DFT results

CsCl-type NiMn
functional: MACE-MPA-0 (machine-learned potential)
V/N: 12.6 Å³ per atom
measured: volume 13.23 Å³/atom (diffraction)

Ba2Zr2Ge3O12 (space group R-3)
functional: PET-OMat-S (machine-learned potential)
lowest optical-branch frequency at the BZ center (negative for an imaginary mode): 69.74 cm^-1

Mg2CdZn3O6 (space group Pmmm), -1.6% biaxial strain parallel to (001)
functional: PBE0@PBE
calculated minimum direct band gap: 3.856 eV

InGaPAs (space group P3m1), -3% strain applied along the [0001] axis
functional: PET-MAD-S 1.6 (machine-learned potential)
V/N: 23.9 Å³ per atom